{"formula": "delta-Al3Ni2", "xc": "MEAM (force field)", "cell volume per atom [Å3/atom]": 14}
{"formula": "Ti2VSi2Ge", "sg": "Cmmm", "xc": "HSE06", "cell volume per atom [Å3/atom]": 14}
{"formula": "K2NiF4-type calcium orthogermanate", "sg": "#139", "observed": "Ca2GeO4 (Pnma): volume = 14.46 Å³/atom (295 K, diffraction)", "xc": "r2SCAN", "cell volume per atom [Å3/atom]": 12}
{"formula": "ZnBeS2", "sg": "#31", "xc": "PBEsol", "cell volume per atom [Å3/atom]": 17}
{"formula": "AsS2", "sg": "C2", "xc": "r2SCAN+D3(BJ)", "cell volume per atom [Å3/atom]": 23}
{"formula": "titanium monoboride (TiB)", "sg": "#62", "observed": "volume = 10.67 Å³/atom (diffraction)", "xc": "MACE-MPA-0 (machine-learned potential)", "cell volume per atom [Å3/atom]": 10}
{"formula": "V3B4", "sg": "C2/m", "observed": "V3B4 (Immm): volume = 8.52 Å³/atom (diffraction)", "xc": "HSE06", "cell volume per atom [Å3/atom]": 8}
{"formula": "PtBa6As2", "sg": "#12", "xc": "PBEsol", "cell volume per atom [Å3/atom]": 48}
{"formula": "HgSnCs2Br6", "sg": "#148", "xc": "r2SCAN", "cell volume per atom [Å3/atom]": 37}
{"formula": "SnTiS2Se2", "sg": "#44", "xc": "r2SCAN", "cell volume per atom [Å3/atom]": 24}
{"formula": "Mn4FeNi5", "sg": "C2/m", "xc": "PBEsol", "cell volume per atom [Å3/atom]": 12}
{"formula": "CoPt2Ni3", "sg": "Cm", "xc": "PBEsol", "cell volume per atom [Å3/atom]": 12}